Calculated properties

With DFT (r2SCAN), we obtain for LaErSc₂O₆ (space group Pmc2₁) a formation enthalpy of -3.8 eV atom⁻¹.
Experiment gives SiO2 (amorphous) a shear modulus of 30 GPa and a Young's modulus of 73 GPa (bulk). Calculations on silica (space group I4̄2d) with DFT (r2SCAN) yield an elastic shear modulus of 32 GPa and a tensile modulus of 68 GPa.
With Boltzmann equation in r²SCAN, we obtain for ZnSb₂ (space group P4₁2₁2) (temperature: 300) an average κL at 300 K (BTE, r2SCAN) of 6.41 W m-1 K-1, a smallest principal value of the lattice thermal conductivity tensor at 300 K from the Boltzmann transport equation with r²SCAN of 5.09 W m-1 K-1, a κL,max/κL,min at 300 K (r2SCAN, BTE) of 1.39, an average relative linewidth ⟨Γ/ω⟩ at 300 K from the r2SCAN phonon Boltzmann equation of 0.78 % and an off-diagonal fraction κOD/κL at 300 K (BTE, r2SCAN) of 1.53 %.
With hybrid DFT (HSE06), we obtain for CaRh₂O₄ (space group Pnma) a theoretical Eg (direct) of 2.77 eV and a theoretical Eg (with SOC) of 2.76 eV.
Calculations on YTh3C2As2 (space group R-3m) (spin-orbit: if heavy) with the Boltzmann equation for a metal (r²SCAN, scaled by Ziman's formula, with PBEsol's spin-orbit correction) yield a phonon contribution to the resistivity at 77 K from Ziman's formula with the r2SCAN functional and any spin-orbit coupling (SOC) correction of 14.03 uOhm cm.
With Boltzmann equation in PET-MAD, on a structure that the potential relaxed and DFT didn't, we obtain for MgCd2V2O8 (space group P21/c) (temperature: 300) an isotropic average of the lattice thermal conductivity κl at 300 K from MLP-based BTE calculations of 1.15 W m-1 K-1, a lattice thermal conductivity (LTC) along the highest-LTC direction, MLFF-based BTE, 300 K of 1.25 W m-1 K-1, a κL along the lowest-κ direction at 300 K (MLIP, BTE) of 1.04 W m-1 K-1, a κL,max/κL,min at 300 K (MLIP, BTE) of 1.19, an orientation-averaged phonon thermal conductivity at 300 K excluding phonon-isotope scattering (BTE with MLIP force constants) of 1.15 W m-1 K-1 and an avg. phonon linewidth/frequency (300 K, BTE, ML potential) of 5.75 %.
With hybrid DFT (HSE06), we obtain for Cs₂ZnSF₂ (space group Pnma) a theoretical Eg (direct) of 4.42 eV, a theoretical Eg (with SOC) of 4.15 eV, a D_calc of 4.26 g/cm³ and an energy relative to competing phases of 28 meV atom⁻¹.
Calculations on Tl₂BiInS₄ (space group C2/m) with hybrid DFT (HSE06) yield a theoretical VBM–CBM gap of 1.3 eV.
With Boltzmann equation in r²SCAN, we obtain for Nd2MoO6 (space group C2/c) (temperature: 300) an isotropic average of the lattice thermal conductivity at 300 K at the r2SCAN level of 2.66 W m-1 K-1, a smallest principal value of the lattice thermal conductivity tensor at 300 K from the Boltzmann transport equation with r²SCAN of 2.31 W m-1 K-1, a κL,max/κL,min at 300 K (r2SCAN, BTE) of 1.33, a mode-averaged phonon linewidth normalized by frequency at 300 K with the r2SCAN meta-GGA of 2.4 % and an off-diagonal fraction κOD/κL at 300 K (BTE, r2SCAN) of 19.35 %.
Calculations on BaTiSb (space group P4/nmm) with DFT (r2SCAN) yield an elastic shear modulus of 14 GPa and a tensile modulus of 36 GPa.
Calculations on the (111) facet of Bi₈TiF₆ (space group P2₁/m) with DFT (r2SCAN) (remark: perhaps lowered by a distortion) yield a surface formation energy of 0.1 J/m².
With r²SCAN, for the best-conducting or the mean polarisation, we obtain for Mg₄Ti₂Ta₃N₉ (space group P3̄m1) (remark: above a zero of ε1 at 2.01 eV that is too damped to count) a lowest plasmon energy for the most conductive or the average polarisation of 22.21 eV.
When TaON (C2/m) is measured, the smallest direct gap is 2.59 eV (powder, optical). Calculations on tantalum oxynitride (space group Pca2₁) with hybrid DFT (HSE06) yield a theoretical Eg (direct) of 2.92 eV.
With hybrid DFT (HSE06), we obtain for CaCo₅O₁₀ (space group C2/c) (temperature: 300) (remark: without scattering by spins, k-mesh untested) a largest eigenvalue of the κl tensor at 300 K (HSE06 + BTE) of 44.17 W m-1 K-1, an isotopically pure mean κL at 300 K (HSE06, BTE) of 27.21 W m-1 K-1, a κL along a at 300 K (HSE06, BTE) of 8.66 W m-1 K-1, a κL along b at 300 K (BTE, HSE06) of 34.82 W m-1 K-1 and a HSE06 lattice thermal conductivity κ_lat in the c direction at 300 K from the phonon Boltzmann equation of 44.17 W m-1 K-1.
With DFT (r2SCAN), we obtain for the (010) facet of Zr₃GeO (space group Cmcm) a surface formation energy of 1.6 J/m².
With DFT (r2SCAN), we obtain for CrTiTaO₆ (space group P4₂nm) a D_calc of 6.50 g/cm³, an energy relative to competing phases of 1 meV atom⁻¹ and a cohesive energy (E_coh) of 6.68 eV atom⁻¹.
Calculations on BeSi2O5 (space group Ccc2) with hybrid DFT (HSE06) yield a theoretical Eg (direct) of 8.04 eV.
Calculations on Al2CTe (space group P41212) with DFT (r2SCAN) yield a D_calc of 4.21 g/cm³ and a cohesive energy (E_coh) of 4.52 eV atom⁻¹.
Calculations on NaHgAsS4 (space group I-4) with r²SCAN+rVV10 yield a net magnetization of 0.0 μB per atom.
Calculations on the (101̄) facet of Cs₄PrDy₂BiS₈ (space group C2/m) with DFT (r2SCAN) yield a surface formation energy of 0.7 J/m².
With Boltzmann equation in r²SCAN, we obtain for MgMn(CN2)2 (space group R-3m) (temperature: 300) an average relative linewidth ⟨Γ/ω⟩ at 300 K from the r2SCAN phonon Boltzmann equation of 1.80 % and an off-diagonal fraction κOD/κL at 300 K (BTE, r2SCAN) of 5.00 %.
Calculations on Ba3CaMg5Bi6 (space group P31m) (wavelength: 980, thickness: 1000, diameter: 20, bias: 1, gap: HSE06, bands: hse06) with a photodiode's simulation (drift-diffusion, with HSE06's gap and carriers and r²SCAN's spectrum) yield a photodetector bandwidth of 18.81 GHz, a quantum efficiency at a wavelength of 980 nm of 94 %, a bandwidth × quantum efficiency of 17.74 GHz and a photodiode saturation current density of 1602.3 A/cm².
With anisotropic Eliashberg theory in r²SCAN, we obtain for Th3P4-type La₃S₄ (spin-orbit: if heavy) a Tc (anisotropic Eliashberg, r2SCAN, any SOC correction included) of 16.0 K.
With DFT (r2SCAN), we obtain for CdSc2O4 (space group Fd-3m) an elastic shear modulus of 59 GPa and a tensile modulus of 158 GPa.